formula & symmetry & case & experiment & theory & remark & result \\
\hline
NiAgRuCu$_2$Al$_5$ & Cm & - & - & optB86b-vdW & doubtful: it includes the strain energy of another functional's geometry & ΔE$_{mix}$ vs. Cm NiAg$_2$Cu$_2$Al$_5$ and Cm NiRu$_2$Cu$_2$Al$_5$ -9.082 meV atom⁻¹ \\
LaScHfPt$_2$ & I$\bar{4}$m2 & - & - & r²SCAN & - & unit-cell parameter a 4.571 Å; length of lattice vector c 10.95 Å \\
SrZnAsF & - & (100) film, about 8 Å thick, with Bi for the outermost As & - & HSEsol & - & computed band gap 0.67 eV \\
Zr$_2$PS$_2$ & R$\bar{3}$m & point defect Se$_{S}$, 1 in 14 & - & r²SCAN+D3(BJ) & - & DOS near E$_F$ (about ±0.4 eV) 0.331 states/eV per atom \\
ordered Mg$_{0.4}$Zn$_{0.6}$S & I$\bar{4}$m2 & (100) face, 3.9 Å film & - & r²SCAN+D3(BJ) & - & E$_{vac}$ − E$_{VBM}$ 6.58 eV \\
fischesserite (Ag$_3$AuSe$_2$) & - & - & band gap 0.9 eV (powder, diffuse reflectance) & HSE & - & computed largest spacing between adjacent energy levels near the Fermi level 0.850 eV; computed energy separation between the highest filled and lowest empty states 0.850 eV \\
ThCrS$_3$ & Pnma & (001) face, 5.8 Å film & - & rVV10+SOC & not the ground state & DOS near E$_F$ (about ±0.2 eV) 0.401 states/eV per atom; largest on-site spin moment 3.257 Bohr magnetons; largest single-atom μ$_{orb}$ (magnitude) 0.035 Bohr magnetons \\
Ca2Zn3 & Immm & Al substituting for Zn (site 1 of 2), 16.7% Al & - & TM & - & DOS near E$_F$ (about ±0.4 eV) 0.494 states/eV per atom \\
RbUCuS$_3$ & Cmcm & point defect Pb$_{Cu}$, 1 in 6 & - & DFT-LDA & - & DOS near E$_F$ (about ±0.4 eV) 1.102 states/eV per atom; spin polarization near E$_F$ 86.02 %; total magnetic moment per cell 12.98 Bohr magnetons; largest on-site spin moment 1.846 Bohr magnetons \\
InGa$_3$Al$_2$N$_6$ & C2 & point defect Si$_{N}$ (site 1 of 3), 1 in 18 & - & r²SCAN & - & computed largest spacing between adjacent energy levels near the Fermi level 0.669 eV; computed energy separation between the highest filled and lowest empty states 0.560 eV \\
Zr$_6$NO & R$\bar{3}$ & point defect S$_{N}$, 1 in 4 & - & r²SCAN & - & unit-cell parameter a 5.687 Å; length of lattice vector c 15.90 Å; average distance from the dopant site to its 6 nearest neighbors 2.460 Å; change in cell volume per atom 2.396 % \\
In$_4$Nb$_2$VPO$_{16}$ & Imm2 & - & - & GGA-PBEsol & - & computed band gap 2.73 eV \\
TiSiNbGe3 & C2 & (100) surface, 4.3 Å film & - & rev-vdW-DF2 & - & vacuum work function 4.46 eV \\
HfTaNbWC$_4$ & Cm & - & - & r²SCAN & - & volume 11.2 Å^3/atom \\
Pd$_2$Au$_5$Zn & Pbam & neutral point defect Au$_{Pd}$, 32-atom cell & - & GGA-PBEsol & - & DOS near E$_F$ (about ±0.4 eV) 0.273 states/eV per atom \\
Ti$_5$GeSb$_2$ & I4/mcm & (101) face, 9.2 Å film & - & HSE & - & computed band gap 0.00 eV \\
NbCu$_2$ & P6$_3$/mmc & neutral point defect V$_{Cu}$ (site 1 of 2), 36-atom cell & - & r²SCAN+SOC & - & DOS near E$_F$ (about ±0.4 eV) 1.057 states/eV per atom \\
PtNi$_4$Cu$_4$ & I4/mmm & (110) face, 10.7 Å film & - & DFT-LDA & - & DOS near E$_F$ (about ±0.2 eV) 1.402 states/eV per atom \\
Ti$_2$Sn & P6$_3$/mmc & - & - & r²SCAN & - & DOS near E$_F$ (about ±0.4 eV) 0.782 states/eV per atom \\
CaPdAuGa$_2$ & - & (100) film, about 8 Å thick (on the ordered crystal's own axes), with Cd for the outermost Au & - & HSEsol & - & vacuum work function 3.98 eV \\
HfNiGe & F$\bar{4}$3m & (110) face, 10.2 Å film & - & GGA-PBEsol & - & vacuum work function 4.16 eV \\
CsReF6 & R-3 & - & volume 18.11 Å³/atom (diffraction) & SevenNet-l3i5+D3(BJ) (machine-learned potential) & - & volume 18.1 Å^3/atom \\
VNi$_2$Zn & P4/mmm & point defect Cd$_{Zn}$, 1 in 8 & - & r²SCAN & - & DOS near E$_F$ (about ±0.4 eV) 0.694 states/eV per atom \\
LaPd$_4$Sn$_2$ & P4$_2$/mnm & (001) face, 8.5 Å film & - & r²SCAN & - & vacuum work function 4.29 eV \\
Cu$_2$CdGeS$_2$Te$_2$ & P1 & - & - & r²SCAN & - & median energy of optical excitations 3.589 eV \\
Co$_2$NiAg & P4/mmm & - & - & r²SCAN & - & DOS near E$_F$ (about ±0.4 eV) 0.934 states/eV per atom; spin polarization near E$_F$ -69.84 %; largest on-site spin moment 2.045 Bohr magnetons \\
Ca$_2$MnBiO$_6$ & C2/m & (010) face, 8.3 Å film & - & PBEsol+DMFT & not the ground state & computed band gap 0.00 eV \\
copper(II) oxide (CuO) & P4$_2$/mmc & - & - & DFT-LDA & - & DOS near E$_F$ (about ±0.4 eV) 0.573 states/eV per atom \\
Co$_2$VSiGe & Cmcm & - & - & HISS & doubtful: it includes the strain energy of another functional's geometry & ΔE$_{mix}$ vs. I4/mmm Co$_2$VSi$_2$ and I4/mmm Co$_2$VGe$_2$ -92.72 meV atom⁻¹ \\
TiVO$_3$ & P2$_1$/m & - & - & HSE & - & net magnetic moment μ 0.10 μB per atom \\
Hf$_2$TaAlC$_3$ & R3m & neutral point defect C$_{Al}$, 28-atom cell & - & GGA-PBEsol & - & DOS near E$_F$ (about ±0.4 eV) 0.316 states/eV per atom \\
ZrMoZn4 & F-43m & neutral Zn vacancy, 24-atom cell & - & BEEF-vdW & - & DOS near E$_F$ (about ±0.4 eV) 0.745 states/eV per atom \\